{"formula": "cuprite (Cu2O)", "case": "strained +4.5% in shear between [110] and [001]", "xc": "r2SCAN+D3(BJ)-ATM", "calculated smallest direct gap [eV]": 0.778, "experimental value": "unstrained Cu2O (cubic, Pn-3m): band gap 2.17 eV (298 K)"}
{"formula": "InAl3P2Sb2", "sg": "Cm, No. 8", "case": "strained +0.75% in shear between [010] and [001]", "xc": "HSE06", "calculated smallest direct gap [eV]": 1.323, "energy relative to the unstrained structure [meV/atom]": 0.162, "σ_shear [GPa]": 0.268}
{"formula": "GeO2", "sg": "Pna21, No. 33", "xc": "PBEsol", "calculated smallest direct gap [eV]": 3.707, "experimental value": "GeO2 (rutile, P42/mnm): band gap 4.68 eV (10 K, optical absorption)"}
{"formula": "CdZn2SeTeS", "sg": "Cm, No. 8", "xc": "r2SCAN", "calculated smallest direct gap [eV]": 0.982}
{"formula": "K2Na2MgZn3P4", "sg": "Fmm2, No. 42", "xc": "DD-RSH-CAM", "calculated smallest direct gap [eV]": 1.815}
{"formula": "RbK2LuBr6", "sg": "R3", "xc": "vdW-DF2", "calculated smallest direct gap [eV]": 4.061}
{"formula": "SnZrBr6", "sg": "R-3, No. 148", "xc": "WC", "calculated smallest direct gap [eV]": 1.916}
{"formula": "Na3HF2", "sg": "P-3m1, No. 164", "xc": "MS0", "calculated smallest direct gap [eV]": 6.059}
{"formula": "BiF3", "sg": "Cmcm", "xc": "HSE06+D3", "calculated smallest direct gap [eV]": 6.393}
{"formula": "Al5AsSb4", "sg": "R3m", "case": "at 1.5 GPa", "xc": "HSEsol", "calculated smallest direct gap [eV]": 1.199}
{"formula": "ScIn2AlN4", "sg": "R3m, No. 160", "case": "(0001)-plane biaxial strain: -1%", "xc": "PBEsol", "calculated smallest direct gap [eV]": 1.690}
{"formula": "BaLuO2Cl", "sg": "P4mm, No. 99", "case": "lattice fixed to that of BaLaO2Cl", "xc": "r2SCAN", "calculated smallest direct gap [eV]": 3.755}
{"formula": "MgPb2Sn2Se5", "sg": "R3m, No. 160", "xc": "vdW-DF", "calculated smallest direct gap [eV]": 0.520}
{"formula": "Al5C3N", "sg": "P63mc", "xc": "LDA", "calculated smallest direct gap [eV]": 1.526}
{"formula": "rocksalt ZnO", "sg": "Fm-3m, No. 225", "case": "+1% uniaxial deformation along [001]", "xc": "HSE06", "calculated smallest direct gap [eV]": 3.845, "energy relative to the unstrained structure [meV/atom]": 0.411, "σ_uniaxial (tensile > 0) [GPa]": 1.337, "experimental value": "unstrained ZnO (P63mc): band gap 3.3 eV (298 K)"}
{"formula": "Cu2CdGeTe2Se2", "sg": "C2, No. 5", "xc": "PBE0", "calculated smallest direct gap [eV]": 1.448}
{"formula": "SiC", "sg": "Pnnm", "xc": "GLLB-SC", "calculated smallest direct gap [eV]": 2.249, "experimental value": "SiC (cubic, F-43m): smallest direct gap 6.0 eV (300 K)"}
{"formula": "YSc5WO12", "sg": "P1", "case": "+2% biaxial strain in the (001) plane, other dimensions held", "xc": "HSE06", "calculated smallest direct gap [eV]": 4.758}
{"formula": "Pb4CdSTe4", "sg": "R3m, No. 160", "case": "strained +2.4% in shear between [11-20] and [1-100]", "xc": "HSE12s+SOC", "calculated smallest direct gap [eV]": 0.531, "energy relative to the unstrained structure [meV/atom]": -1.351, "σ_shear [GPa]": 0.025}
{"formula": "LaInTe2", "sg": "R3m", "xc": "HSE06", "calculated smallest direct gap [eV]": 2.015}
{"formula": "Sr2Ge", "sg": "Fm-3m, No. 225", "case": "-1.5% uniaxial deformation along [111]", "xc": "MN12-SX", "calculated smallest direct gap [eV]": 0.830}
{"formula": "CsY2TlSe4", "sg": "P-6m2, No. 187", "case": "+0.5% uniaxial deformation along [0001]", "xc": "M06-SX", "calculated smallest direct gap [eV]": 3.016}
{"formula": "Rb2CdF2I2", "sg": "I4/mmm, No. 139", "case": "(001)-plane biaxial strain: -1.5%", "xc": "HSE06", "calculated smallest direct gap [eV]": 3.642}
{"formula": "PtN2", "sg": "Pa-3, No. 205", "xc": "HSE06", "calculated smallest direct gap [eV]": 2.913}